Relaxed structures from a DFT study of interstitial Ar in SrBi2Ta2O9 (Cmc21)

They can include metastable forms and reference structures, such as a clean host or a free molecule. Learned potentials proposed many of the starting structures, and made any amorphous part.

A periodic cell (1 Ar, 16 Bi, 72 O, 8 Sr and 16 Ta atoms), relaxed in DD-RSH-CAM with forces of up to 0.12 eV/Å left:
113
Lattice="0 0 -11.1166 0 11.1055 -5.5583 12.5713 -2.7764 0" pbc="T T T"
O 10.604 8.354 -15.491
O 1.744 8.361 -15.429
O 6.327 8.33 -15.108
O 8.777 4.42 -14.285
O 3.959 7.253 -14.191
Ta 10.605 4.173 -14.053
O 0.088 6.758 -14.084
Ta 2.123 6.971 -13.983
Sr 0.027 9.743 -14.007
Bi 7.516 6.851 -13.357
Bi 5.087 9.569 -13.427
O 10.729 2.702 -12.732
O 2.129 5.529 -12.691
O 10.899 5.545 -12.671
O 10.669 8.327 -12.715
O 1.895 2.775 -12.628
O 6.137 5.512 -12.571
O 1.784 8.311 -12.644
O 6.116 2.696 -12.518
O 6.326 8.298 -12.325
Ar 8.837 4.068 -11.415
O 8.691 6.911 -11.42
O 8.764 1.045 -11.326
O 0.153 4.345 -11.258
O 3.938 9.488 -11.292
O 0.028 9.904 -11.294
Sr 0.081 1.383 -11.233
Ta 10.572 1.365 -11.228
O 4.068 3.991 -11.152
Ta 2.169 4.184 -11.201
Sr 0.029 6.927 -11.209
Ta 10.526 6.959 -11.242
Ta 2.055 9.735 -11.207
Bi 6.186 4.231 -10.776
Bi 7.596 -1.39 -10.653
Bi 4.882 1.106 -10.465
Bi 4.835 7.414 -10.545
O 2.039 0.036 -9.946
O 10.963 0.008 -9.886
O 1.868 2.805 -9.851
O 10.692 2.762 -9.871
O 2.145 5.636 -9.91
O 10.845 5.578 -9.872
O 1.698 8.366 -9.896
O 10.659 8.38 -9.916
O 6.287 -0.166 -9.501
O 6.151 2.409 -9.458
O 6.268 8.587 -9.55
O 5.933 5.926 -9.335
O 8.711 -1.144 -8.647
O 0.064 1.205 -8.565
O 3.871 7.577 -8.582
Ta 10.543 -1.377 -8.476
O 3.938 1.311 -8.536
Sr 0.026 4.206 -8.47
O 0.102 6.753 -8.488
Sr 0.009 9.744 -8.451
Ta 2.053 1.387 -8.424
Ta 10.443 4.191 -8.445
O 8.668 4.45 -8.372
Ta 2.05 6.968 -8.424
Bi 7.449 1.285 -7.965
Bi 7.401 6.722 -8
Bi 5.013 9.585 -7.768
Bi 4.947 4.009 -7.588
O 10.556 8.3 -7.153
O 1.966 -0.044 -7.127
O 10.91 -0.018 -7.111
O 10.62 2.748 -7.132
O 1.838 2.755 -7.097
O 2.219 5.535 -7.148
O 10.932 5.533 -7.101
O 1.725 8.32 -7.065
O 6.31 -0.084 -6.778
O 6.288 2.635 -6.752
O 6.249 8.177 -6.788
O 6.283 5.413 -6.735
O 8.715 1.113 -5.761
O 0.116 4.38 -5.83
O 3.958 9.447 -5.76
O 0.058 9.956 -5.79
Sr 0.031 1.368 -5.66
Ta 10.516 1.377 -5.7
O 3.978 3.877 -5.711
O 8.709 6.565 -5.722
Sr 0.022 6.935 -5.688
Ta 10.522 6.928 -5.697
Ta 2.069 9.702 -5.659
Ta 2.05 4.177 -5.634
Bi 7.598 -1.191 -5.066
Bi 5.111 1.43 -5.12
Bi 7.683 4.361 -5.141
Bi 5.053 7.051 -5.07
O 2.038 0.054 -4.363
O 10.69 2.797 -4.381
O 2.081 5.587 -4.351
O 10.972 0.036 -4.327
O 1.733 2.821 -4.311
O 10.982 5.576 -4.336
O 6.307 2.904 -4.094
O 6.3 5.557 -4.068
O 6.414 0.198 -3.98
O 8.743 -1.05 -3.061
O 3.962 1.708 -3.145
Ta 10.565 -1.355 -2.898
O 0.089 1.214 -2.909
Ta 2.133 1.4 -2.877
Sr 0.067 4.188 -2.853
Bi 5.045 3.998 -2.759
Bi 7.511 1.265 -2.228
O 2.156 -0.026 -1.596
O 10.96 -0.027 -1.524
O 6.396 -0.142 -1.128

A periodic cell (16 Bi, 72 O, 8 Sr and 16 Ta atoms), relaxed in DD-RSH-CAM with forces of up to 0.18 eV/Å left:
112
Lattice="0 0 -11.1166 0 11.1055 -5.5583 12.5713 -2.7764 0" pbc="T T T"
O 1.68 8.347 -15.457
O 10.52 8.353 -15.505
O 6.228 8.491 -15.11
O 8.668 4.499 -14.165
O 3.891 7.277 -14.158
O 12.564 3.935 -14.112
Ta 10.504 4.169 -14.025
Ta 2.056 6.945 -14.026
Sr 12.56 6.949 -14.025
Bi 5.031 3.977 -13.39
Bi 7.529 6.765 -13.383
Bi 5.03 9.535 -13.386
O 10.512 2.727 -12.733
O 2.044 5.501 -12.737
O 10.875 5.515 -12.677
O 1.679 8.289 -12.676
O 10.521 8.284 -12.729
O 6.232 2.607 -12.333
O 6.333 5.38 -12.332
O 6.235 8.162 -12.334
O 8.669 1.031 -11.38
O 3.89 3.807 -11.377
O 8.667 6.593 -11.382
O 3.89 9.364 -11.374
O 12.564 1.604 -11.342
O 12.564 7.153 -11.339
Sr 12.564 -1.416 -11.245
Ta 10.506 1.372 -11.248
Ta 2.055 4.146 -11.248
Sr 12.565 4.143 -11.244
Ta 10.504 6.924 -11.247
Ta 2.056 9.699 -11.247
Bi 7.523 -1.209 -10.606
Bi 5.019 1.571 -10.606
Bi 7.533 4.334 -10.601
Bi 5.018 7.129 -10.6
O 2.047 0.028 -9.952
O 2.037 5.578 -9.954
O 10.881 0.014 -9.901
O 1.672 2.795 -9.901
O 10.517 2.798 -9.947
O 10.875 5.569 -9.9
O 1.679 8.347 -9.899
O 10.516 8.353 -9.947
O 6.321 0.161 -9.551
O 6.225 2.941 -9.556
O 6.326 5.725 -9.553
O 6.231 8.493 -9.548
O 12.569 -1.621 -8.557
O 8.671 -1.05 -8.601
O 3.885 1.739 -8.603
O 12.564 3.938 -8.564
O 8.668 4.497 -8.596
O 3.886 7.274 -8.605
Ta 10.505 -1.384 -8.469
Ta 2.05 1.393 -8.468
Sr 12.563 1.401 -8.467
Ta 10.503 4.169 -8.469
Ta 2.049 6.946 -8.468
Sr 12.565 6.951 -8.467
Bi 7.524 1.205 -7.829
Bi 5.018 3.982 -7.822
Bi 7.519 6.763 -7.832
Bi 5.025 9.541 -7.82
O 2.047 -0.05 -7.177
O 10.526 2.731 -7.17
O 2.033 5.5 -7.18
O 10.519 8.28 -7.171
O 10.882 -0.038 -7.118
O 1.675 2.736 -7.117
O 10.88 5.515 -7.117
O 1.677 8.285 -7.116
O 6.328 -0.17 -6.773
O 6.229 2.606 -6.777
O 6.32 5.389 -6.773
O 6.23 8.163 -6.772
O 8.67 1.041 -5.822
O 12.568 1.597 -5.774
O 3.888 3.812 -5.825
O 8.668 6.588 -5.812
O 12.569 7.153 -5.776
O 3.889 9.366 -5.826
Sr 12.564 -1.414 -5.684
Ta 10.507 1.37 -5.69
Ta 2.052 4.148 -5.689
Sr 12.564 4.137 -5.682
Ta 10.501 6.922 -5.689
Ta 2.052 9.702 -5.688
Bi 5.027 7.115 -5.05
Bi 7.526 -1.213 -5.041
Bi 5.023 1.561 -5.048
Bi 7.525 4.347 -5.046
O 2.036 0.027 -4.395
O 10.523 2.799 -4.389
O 2.041 5.58 -4.394
O 10.875 0.013 -4.343
O 1.682 2.792 -4.341
O 10.881 5.567 -4.343
O 6.326 0.166 -3.994
O 6.228 2.941 -3.997
O 6.318 5.71 -3.989
O 12.562 -1.619 -3.002
O 8.669 -1.05 -3.041
O 3.889 1.716 -3.042
Ta 10.505 -1.385 -2.907
Ta 2.053 1.393 -2.909
Sr 12.567 1.398 -2.91
Bi 7.531 1.209 -2.262
O 2.038 -0.053 -1.621
O 10.881 -0.039 -1.559
O 1.676 2.734 -1.559
O 6.326 -0.168 -1.215

A periodic cell (1 Ar, 16 Bi, 72 O, 8 Sr and 16 Ta atoms, charge +2), relaxed in HSE06 with forces of up to 0.14 eV/Å left:
113
Lattice="0 0 -11.1166 0 11.1055 -5.5583 12.5713 -2.7764 0" pbc="T T T"
O 10.543 8.46 -15.451
O 1.754 8.433 -15.385
O 6.328 8.382 -15.152
O 8.71 4.538 -14.086
O 0.076 6.759 -14.056
O 3.992 7.325 -14.113
Ta 10.554 4.218 -13.986
Ta 2.144 7.008 -13.982
Sr 0.066 9.783 -13.956
Bi 5.164 3.999 -13.668
Bi 5.107 9.536 -13.675
Bi 7.61 6.62 -13.417
O 10.587 2.823 -12.659
O 2.173 5.551 -12.668
O 10.623 8.359 -12.672
O 1.721 2.814 -12.622
O 10.903 5.591 -12.609
O 1.784 8.338 -12.597
O 6.343 2.514 -12.471
O 6.466 5.179 -12.437
O 6.229 8.217 -12.363
O 3.98 3.502 -11.49
O 8.656 6.795 -11.417
O 8.653 1.384 -11.314
O 0.03 4.439 -11.285
O 3.936 9.492 -11.254
O 0.04 9.983 -11.286
Ta 10.588 1.43 -11.189
Sr 0.051 1.453 -11.199
Bi 7.78 3.454 -11.197
Ta 2.109 4.245 -11.182
Sr 0.008 7.008 -11.176
Ta 10.479 6.969 -11.211
Ta 2.015 9.815 -11.191
Bi 4.637 7.539 -10.867
Bi 5.102 1.341 -10.753
Bi 7.581 -1.346 -10.701
O 3.955 4.557 -10.523
O 2.174 0.123 -9.916
O 10.519 2.908 -9.883
O 1.854 5.733 -9.883
O 10.555 8.43 -9.908
O 10.877 0.109 -9.825
O 6.39 2.726 -9.76
O 1.723 2.886 -9.847
Ar 6.464 5.627 -9.752
O 10.838 5.655 -9.817
O 1.722 8.455 -9.833
O 6.149 8.46 -9.665
O 6.319 -0.045 -9.547
O 3.913 7.401 -8.612
O 8.686 -1.022 -8.468
O 0.069 1.227 -8.537
O 3.989 1.828 -8.549
Ta 10.53 -1.328 -8.399
Ta 2.085 1.459 -8.445
Ta 10.485 4.248 -8.383
Sr 0.037 4.277 -8.401
O 0.014 6.861 -8.405
Ta 2.059 7.006 -8.415
Sr 0.024 9.777 -8.399
O 8.688 4.622 -8.211
Bi 5.085 9.476 -7.896
Bi 7.654 1.132 -7.844
Bi 4.937 3.757 -7.832
Bi 7.878 6.78 -7.576
O 2.1 0.02 -7.142
O 10.945 0.03 -7.055
O 1.735 2.805 -7.076
O 10.575 2.774 -7.11
O 2.135 5.568 -7.121
O 10.484 8.319 -7.122
O 10.928 5.614 -7.013
O 1.746 8.381 -7.029
O 6.349 -0.186 -6.796
O 6.338 2.608 -6.761
O 6.387 5.5 -6.716
O 6.372 8.23 -6.707
O 8.689 1.081 -5.813
O 3.96 3.782 -5.841
O 0.064 4.436 -5.704
O 8.712 6.657 -5.651
O 4.01 9.442 -5.737
O 0.042 10.053 -5.686
Sr 0.017 1.441 -5.625
Ta 10.53 1.424 -5.649
Ta 2.098 4.196 -5.638
Sr 0.055 6.974 -5.641
Ta 10.644 6.993 -5.596
Ta 2.181 9.749 -5.643
Bi 7.476 -1.426 -5.28
Bi 7.553 4.24 -5.238
Bi 5.111 6.988 -5.182
Bi 5.033 1.44 -5.098
O 2.043 0.141 -4.359
O 2.168 5.641 -4.35
O 10.89 0.094 -4.261
O 1.739 2.867 -4.272
O 10.544 2.87 -4.341
O 10.961 5.652 -4.247
O 6.323 2.821 -4.062
O 6.332 0.04 -4.035
O 6.286 5.544 -4.038
O 8.65 -1.065 -2.987
O 3.969 1.702 -3.049
Ta 10.521 -1.358 -2.877
O 0.008 1.231 -2.893
Sr 0.035 4.225 -2.865
Ta 2.115 1.465 -2.838
Bi 7.664 0.964 -2.568
O 2.117 0.012 -1.565
O 10.804 0.032 -1.478
O 6.443 -0.17 -1.216
